DFT results

r2SCAN meta-GGA gives rhombohedral Ba<sub>2</sub>CaUO<sub>6</sub> (#148) a magnetic moment per atom of 0.00 Bohr magnetons per atom.
r2SCAN+U+rVV10 gives orthorhombic CrVTeBr<sub>3</sub> (#46) (remark: the magnetic order is undecided) a magnetic moment per atom of 0.00 Bohr magnetons per atom.
HSE06 hybrid DFT gives trigonal LiSnTeI (#156) a calculated energy gap of 0.77 eV.
r2SCAN meta-GGA gives monoclinic Re<sub>2</sub>Ni<sub>2</sub>Ir (#11) a D<sub>calc</sub> of 17.57 g/cc, a cohesive energy of the solid of 6.37 eV atom⁻¹ and an electronic density of states at the Fermi level N(E<sub>F</sub>) of 0.76 per eV per atom.
r2SCAN meta-GGA predicts that Re2Al (I4/mmm) has a modulus of rigidity of 154 GPa and a Young's modulus (Y) of 390 GPa.
r2SCAN+rVV10 predicts that monoclinic Fe<sub>2</sub>Al<sub>2</sub>O<sub>5</sub>(OH)<sub>3</sub> (#6) has a D<sub>calc</sub> of 3.97 g/cc and a cohesive energy of the solid of 5.15 eV atom⁻¹.
HSE06 hybrid DFT gives tetragonal Cs<sub>2</sub>AuSn<sub>2</sub> (#82) a calculated direct band gap of 1.25 eV.
r2SCAN meta-GGA gives tetragonal Tl<sub>4</sub>MoO<sub>5</sub> (#82) a magnetic moment per atom of 0.00 Bohr magnetons per atom.
r2SCAN+rVV10 predicts that cubic Rb<sub>2</sub>ICl (#225) has a cell volume per atom of 36.2 Å3/atom.
r2SCAN+U predicts that orthorhombic MnGeO<sub>4</sub> (#31) has a magnetic moment per atom of 0.00 Bohr magnetons per atom.
r2SCAN meta-GGA gives cubic KNaO (#215) a magnetic moment per atom of 0.00 Bohr magnetons per atom.
r2SCAN meta-GGA predicts that hexagonal Nb<sub>2</sub>In<sub>2</sub>Pb<sub>13</sub>S<sub>3</sub> (#187) has a formation energy of -0.31 eV atom⁻¹.
r2SCAN meta-GGA predicts that orthorhombic Ti<sub>2</sub>VC<sub>2</sub> (#70) has a magnetic moment per atom of 0.00 Bohr magnetons per atom.
G0W0 with the Bethe-Salpeter equation (from r2SCAN) gives ScHBr2 (P63/mmc) a lowest direct excitonic transition energy from G₀W₀ and the Bethe–Salpeter equation of 4.03 eV and a calculated exciton binding energy E<sub>b</sub> accounted for in the optical band gap of 0.49 eV.
r2SCAN+U predicts that monoclinic LiMn<sub>3</sub>Cr<sub>2</sub>O<sub>8</sub> (#8) (remark: the magnetic order is undecided) has a highest magnetic moment on any atom of 3.99 μ_B, a magnetic polarization J of 0.64 T and an energy gain of the FM state over the most stable alternative spin configuration of -9 meV per magnetic atom.
r2SCAN meta-GGA gives Nb3Ni2Os7 (P4/mmm) a magnetic moment per atom of 0.00 Bohr magnetons per atom.
r2SCAN meta-GGA predicts that orthorhombic CoNiB<sub>2</sub> (#26) has a magnetic moment per atom of 0.00 Bohr magnetons per atom.
r2SCAN meta-GGA gives elpasolite K<sub>2</sub>NaScF<sub>6</sub> a formation energy of -3.58 eV atom⁻¹.
HSE06 hybrid DFT predicts that KNaSmNbO5 (P4/nmm) (remark: 4f moments left out) has a magnetic moment per atom of 0.00 Bohr magnetons per atom.
r2SCAN meta-GGA gives Li2BeSiO4 (Pc) a cell volume per atom of 8.8 Å3/atom. In the lab, it shows a volume of 8.88 Å³/atom (diffraction).
HSE06 hybrid DFT gives orthorhombic NaLiPdH<sub>4</sub> (#47) a calculated direct band gap of 1.55 eV, a D<sub>calc</sub> of 2.94 g/cc and an energy relative to the most stable decomposition products of 19 meV per atom.
r2SCAN meta-GGA predicts that orthorhombic GdCu<sub>5</sub>In (#62) has a D<sub>calc</sub> of 9.12 g/cc, an energy relative to the most stable decomposition products of 6 meV per atom, a cohesive energy of the solid of 3.93 eV atom⁻¹ and an electronic density of states at the Fermi level N(E<sub>F</sub>) of 0.53 per eV per atom.
r2SCAN meta-GGA predicts that hexagonal Y<sub>3</sub>CoAl<sub>3</sub>Ge<sub>2</sub> (#189) has a cell volume per atom of 19.2 Å3/atom.
r2SCAN+rVV10 predicts that orthorhombic La<sub>2</sub>InSe<sub>4</sub>Cl (#55) has a formation energy of -1.93 eV atom⁻¹.